Cr$_4$AlCuS$_8$ in #216 | MACE-MPA-0 (machine-learned potential) | volume: 18 Å³ per atom
BaMnSb2 in I4/mmm, +1% uniaxial strain along [110] | PBEsol | volume: 29 Å³ per atom [measured: unstrained BaMnSb2 (I4/mmm): volume 31.22 Å³/atom (diffraction)]
Zr$_6$Ba$_2$BCl$_{17}$ in #87 | PBEsol | volume: 25 Å³ per atom [measured: volume 25.01 Å³/atom (diffraction)]
CoPt$_2$CrO$_4$ in #12, under biaxial strain of -0.75% in the (001) plane | PBEsol | volume: 10 Å³ per atom
Sn$_2$SiGe$_3$ in #156 | r2SCAN | volume: 26 Å³ per atom
B1 cesium chloride | LAK | volume: 42 Å³ per atom [measured: volume 43.24 Å³/atom (diffraction)]
PbFCl-type BaFI | PET-OMat-S+D3(BJ) (machine-learned potential) | volume: 29 Å³ per atom [measured: volume 28.74 Å³/atom (diffraction)]
InZn$_2$AgSe$_4$ in #6, under biaxial strain of -1.2% in the (001) plane | LDA | volume: 24 Å³ per atom
full-Heusler CrCo$_2$Si | PBE | volume: 11 Å³ per atom
TiMoRu6 in P-6m2, +1.6% biaxial strain in the (11-20) plane | PBEsol | volume: 14 Å³ per atom
1T-hafnium disulfide | PBE+D3(BJ) | volume: 22 Å³ per atom
ordered InSb$_{0.8}$As$_{0.2}$ in #160 | PBEsol | volume: 33 Å³ per atom